Computed values

Crystal  Space group  Case  Theory  Result  experiment
orthorhombic YWN$_{3}$  Pbca, #61  temperature: 300  Boltzmann equation in PET-MAD, on a structure that the potential relaxed and DFT didn't  share of the lattice thermal conductivity that is tunnelling between modes at 300 K by the Boltzmann equation in a learned potential 13.00 %; share of the heat-carrying phonons' scattering that is by four-phonon collisions at 300 K by the Boltzmann equation in a learned potential 5.4 %; free path beyond which half of the heat is carried at 300 K by the Boltzmann equation in a learned potential 31.8 nm; lattice thermal conductivity along a at 300 K by the Boltzmann equation in a learned potential 1.84 W/(m K); lattice thermal conductivity along b at 300 K by the Boltzmann equation in a learned potential 2.27 W/(m K); lattice thermal conductivity along c at 300 K by the Boltzmann equation in a learned potential 5.86 W/(m K)  -
cubic Mg$_{3}$FeO$_{4}$  Pm$\bar{3}$m, #221  temperature: 300, grain: 20  Boltzmann equation in PET-OMat, on a structure that the potential relaxed and DFT didn't  share of the lattice thermal conductivity that is tunnelling between modes at 300 K by the Boltzmann equation in a learned potential 4.27 %; share of the heat-carrying phonons' scattering that is by four-phonon collisions at 300 K by the Boltzmann equation in a learned potential 7.9 %; free path beyond which half of the heat is carried at 300 K by the Boltzmann equation in a learned potential 45.5 nm; lattice thermal conductivity along a at 300 K by the Boltzmann equation in a learned potential 17.83 W/(m K); lattice thermal conductivity along b at 300 K by the Boltzmann equation in a learned potential 17.83 W/(m K); lattice thermal conductivity along c at 300 K by the Boltzmann equation in a learned potential 17.83 W/(m K)  -
rhombohedral Mg$_{2}$ScNbO$_{6}$  R3, #146  temperature: 300  Boltzmann equation in PET-MAD, on a structure that the potential relaxed and DFT didn't  share of the lattice thermal conductivity that is tunnelling between modes at 300 K by the Boltzmann equation in a learned potential 6.00 %; free path beyond which half of the heat is carried at 300 K by the Boltzmann equation in a learned potential 34.3 nm; lattice thermal conductivity along a at 300 K by the Boltzmann equation in a learned potential 7.71 W/(m K); lattice thermal conductivity along b at 300 K by the Boltzmann equation in a learned potential 7.71 W/(m K); lattice thermal conductivity along c at 300 K by the Boltzmann equation in a learned potential 7.18 W/(m K)  -
trigonal Mg$_{4}$NiO$_{6}$  P3$_{1}$12, #151  temperature: 300  Boltzmann equation in PET-OMat, on a structure that the potential relaxed and DFT didn't  share of the lattice thermal conductivity that is tunnelling between modes at 300 K by the Boltzmann equation in a learned potential 17.24 %; share of the heat-carrying phonons' scattering that is by four-phonon collisions at 300 K by the Boltzmann equation in a learned potential 7.5 %; free path beyond which half of the heat is carried at 300 K by the Boltzmann equation in a learned potential 16.2 nm; lattice thermal conductivity along a at 300 K by the Boltzmann equation in a learned potential 5.37 W/(m K); lattice thermal conductivity along b at 300 K by the Boltzmann equation in a learned potential 5.37 W/(m K); lattice thermal conductivity along c at 300 K by the Boltzmann equation in a learned potential 4.36 W/(m K)  -
ZrPdPb  F-43m  temperature: 300  Boltzmann equation in PET-MAD, on a structure that the potential relaxed and DFT didn't  share of the lattice thermal conductivity that is tunnelling between modes at 300 K by the Boltzmann equation in a learned potential 0.41 %; share of the heat-carrying phonons' scattering that is by four-phonon collisions at 300 K by the Boltzmann equation in a learned potential 6.9 %; free path beyond which half of the heat is carried at 300 K by the Boltzmann equation in a learned potential 145.6 nm; lattice thermal conductivity along a at 300 K by the Boltzmann equation in a learned potential 10.84 W/(m K); lattice thermal conductivity along b at 300 K by the Boltzmann equation in a learned potential 10.84 W/(m K); lattice thermal conductivity along c at 300 K by the Boltzmann equation in a learned potential 10.84 W/(m K)  -
AgGaSi2As4  I-42m  temperature: 300, grain: 50  Boltzmann equation in PET-MAD, on a structure that the potential relaxed and DFT didn't  share of the lattice thermal conductivity that is tunnelling between modes at 300 K by the Boltzmann equation in a learned potential 1.46 %; share of the heat-carrying phonons' scattering that is by four-phonon collisions at 300 K by the Boltzmann equation in a learned potential 13.3 %; free path beyond which half of the heat is carried at 300 K by the Boltzmann equation in a learned potential 67.6 nm; lattice thermal conductivity along a at 300 K by the Boltzmann equation in a learned potential 7.51 W/(m K); lattice thermal conductivity along b at 300 K by the Boltzmann equation in a learned potential 7.51 W/(m K); lattice thermal conductivity along c at 300 K by the Boltzmann equation in a learned potential 5.34 W/(m K)  -
rhombohedral LiMgAlF$_{6}$  R3, #146  temperature: 300  Boltzmann equation in PET-MAD, on a structure that the potential relaxed and DFT didn't  share of the lattice thermal conductivity that is tunnelling between modes at 300 K by the Boltzmann equation in a learned potential 9.00 %; share of the heat-carrying phonons' scattering that is by four-phonon collisions at 300 K by the Boltzmann equation in a learned potential 6.0 %; free path beyond which half of the heat is carried at 300 K by the Boltzmann equation in a learned potential 20.2 nm; lattice thermal conductivity along a at 300 K by the Boltzmann equation in a learned potential 6.02 W/(m K); lattice thermal conductivity along b at 300 K by the Boltzmann equation in a learned potential 6.02 W/(m K); lattice thermal conductivity along c at 300 K by the Boltzmann equation in a learned potential 6.61 W/(m K)  -
cubic Cu$_{3}$WO$_{6}$  Pa$\bar{3}$, #205  temperature: 300  Boltzmann equation in PET-OMat, on a structure that the potential relaxed and DFT didn't  share of the lattice thermal conductivity that is tunnelling between modes at 300 K by the Boltzmann equation in a learned potential 36.92 %; share of the heat-carrying phonons' scattering that is by four-phonon collisions at 300 K by the Boltzmann equation in a learned potential 18.1 %; free path beyond which half of the heat is carried at 300 K by the Boltzmann equation in a learned potential 24.2 nm; lattice thermal conductivity along a at 300 K by the Boltzmann equation in a learned potential 1.22 W/(m K); lattice thermal conductivity along b at 300 K by the Boltzmann equation in a learned potential 1.22 W/(m K); lattice thermal conductivity along c at 300 K by the Boltzmann equation in a learned potential 1.22 W/(m K)  -
Cs4MgBi2  P21/c  temperature: 300  Boltzmann equation in PET-MAD, on a structure that the potential relaxed and DFT didn't  share of the lattice thermal conductivity that is tunnelling between modes at 300 K by the Boltzmann equation in a learned potential 29.12 %; share of the heat-carrying phonons' scattering that is by four-phonon collisions at 300 K by the Boltzmann equation in a learned potential 20.1 %; free path beyond which half of the heat is carried at 300 K by the Boltzmann equation in a learned potential 9.2 nm; lattice thermal conductivity along a at 300 K by the Boltzmann equation in a learned potential 0.25 W/(m K); lattice thermal conductivity along b at 300 K by the Boltzmann equation in a learned potential 0.30 W/(m K); lattice thermal conductivity along c at 300 K by the Boltzmann equation in a learned potential 0.27 W/(m K)  -
Al2GeTe  I-42d  temperature: 300  Boltzmann equation in PET-MAD, on a structure that the potential relaxed and DFT didn't  share of the lattice thermal conductivity that is tunnelling between modes at 300 K by the Boltzmann equation in a learned potential 0.60 %; share of the heat-carrying phonons' scattering that is by four-phonon collisions at 300 K by the Boltzmann equation in a learned potential 9.2 %; free path beyond which half of the heat is carried at 300 K by the Boltzmann equation in a learned potential 390.2 nm; lattice thermal conductivity along a at 300 K by the Boltzmann equation in a learned potential 26.81 W/(m K); lattice thermal conductivity along b at 300 K by the Boltzmann equation in a learned potential 26.81 W/(m K); lattice thermal conductivity along c at 300 K by the Boltzmann equation in a learned potential 24.81 W/(m K)  -
ZnS  F-43m  temperature: 300, grain: 20  Boltzmann equation in PET-MAD, on a structure that the potential relaxed and DFT didn't  share of the lattice thermal conductivity that is tunnelling between modes at 300 K by the Boltzmann equation in a learned potential 1.20 %; share of the heat-carrying phonons' scattering that is by four-phonon collisions at 300 K by the Boltzmann equation in a learned potential 23.5 %; free path beyond which half of the heat is carried at 300 K by the Boltzmann equation in a learned potential 418.1 nm; lattice thermal conductivity along a at 300 K by the Boltzmann equation in a learned potential 44.39 W/(m K); lattice thermal conductivity along b at 300 K by the Boltzmann equation in a learned potential 44.39 W/(m K); lattice thermal conductivity along c at 300 K by the Boltzmann equation in a learned potential 44.39 W/(m K)  thermal conductivity = 0.27 W/(cm K) (cubic, 300 K), thermal conductivity = 27.2 W/(m K) (298 K, multispectral-grade CVD)
Si9As7  P2/m  temperature: 300  Boltzmann equation in PET-MAD, on a structure that the potential relaxed and DFT didn't  share of the lattice thermal conductivity that is tunnelling between modes at 300 K by the Boltzmann equation in a learned potential 0.51 %; share of the heat-carrying phonons' scattering that is by four-phonon collisions at 300 K by the Boltzmann equation in a learned potential 5.7 %; free path beyond which half of the heat is carried at 300 K by the Boltzmann equation in a learned potential 179.6 nm; lattice thermal conductivity along a at 300 K by the Boltzmann equation in a learned potential 11.04 W/(m K); lattice thermal conductivity along b at 300 K by the Boltzmann equation in a learned potential 40.31 W/(m K); lattice thermal conductivity along c at 300 K by the Boltzmann equation in a learned potential 13.59 W/(m K)  -
monoclinic SrAg$_{4}$P$_{12}$  P2$_{1}$/c, #14  temperature: 300  Boltzmann equation in PET-MAD, on a structure that the potential relaxed and DFT didn't  share of the lattice thermal conductivity that is tunnelling between modes at 300 K by the Boltzmann equation in a learned potential 37.52 %; share of the heat-carrying phonons' scattering that is by four-phonon collisions at 300 K by the Boltzmann equation in a learned potential 14.2 %; free path beyond which half of the heat is carried at 300 K by the Boltzmann equation in a learned potential 2.1 nm; lattice thermal conductivity along a at 300 K by the Boltzmann equation in a learned potential 0.36 W/(m K); lattice thermal conductivity along b at 300 K by the Boltzmann equation in a learned potential 0.57 W/(m K); lattice thermal conductivity along c at 300 K by the Boltzmann equation in a learned potential 0.69 W/(m K)  -
hexagonal MgO  P6$_{3}$/mmc, #194  temperature: 300  Boltzmann equation in PET-OMAD, on a structure that the potential relaxed and DFT didn't  share of the lattice thermal conductivity that is tunnelling between modes at 300 K by the Boltzmann equation in a learned potential 0.29 %; share of the heat-carrying phonons' scattering that is by four-phonon collisions at 300 K by the Boltzmann equation in a learned potential 6.7 %; free path beyond which half of the heat is carried at 300 K by the Boltzmann equation in a learned potential 74.3 nm; lattice thermal conductivity along a at 300 K by the Boltzmann equation in a learned potential 50.91 W/(m K); lattice thermal conductivity along b at 300 K by the Boltzmann equation in a learned potential 50.91 W/(m K); lattice thermal conductivity along c at 300 K by the Boltzmann equation in a learned potential 121.17 W/(m K)  MgO (Fm-3m): thermal conductivity = 52 W/(m K) (300 K, handbook value), thermal conductivity = 42 W/(m K) (298 K)
monoclinic NiCo$_{2}$P$_{2}$O$_{8}$  P2$_{1}$/c, #14  temperature: 300  Boltzmann equation in PET-OMat, on a structure that the potential relaxed and DFT didn't  share of the lattice thermal conductivity that is tunnelling between modes at 300 K by the Boltzmann equation in a learned potential 9.01 %; share of the heat-carrying phonons' scattering that is by four-phonon collisions at 300 K by the Boltzmann equation in a learned potential 7.0 %; free path beyond which half of the heat is carried at 300 K by the Boltzmann equation in a learned potential 21.5 nm; lattice thermal conductivity along a at 300 K by the Boltzmann equation in a learned potential 3.55 W/(m K); lattice thermal conductivity along b at 300 K by the Boltzmann equation in a learned potential 5.11 W/(m K); lattice thermal conductivity along c at 300 K by the Boltzmann equation in a learned potential 3.66 W/(m K)  -
LiCoSiO4  P4122  temperature: 300  Boltzmann equation in PET-MAD, on a structure that the potential relaxed and DFT didn't  share of the lattice thermal conductivity that is tunnelling between modes at 300 K by the Boltzmann equation in a learned potential 1.49 %; share of the heat-carrying phonons' scattering that is by four-phonon collisions at 300 K by the Boltzmann equation in a learned potential 1.4 %; free path beyond which half of the heat is carried at 300 K by the Boltzmann equation in a learned potential 115.4 nm; lattice thermal conductivity along a at 300 K by the Boltzmann equation in a learned potential 35.87 W/(m K); lattice thermal conductivity along b at 300 K by the Boltzmann equation in a learned potential 35.87 W/(m K); lattice thermal conductivity along c at 300 K by the Boltzmann equation in a learned potential 35.44 W/(m K)  -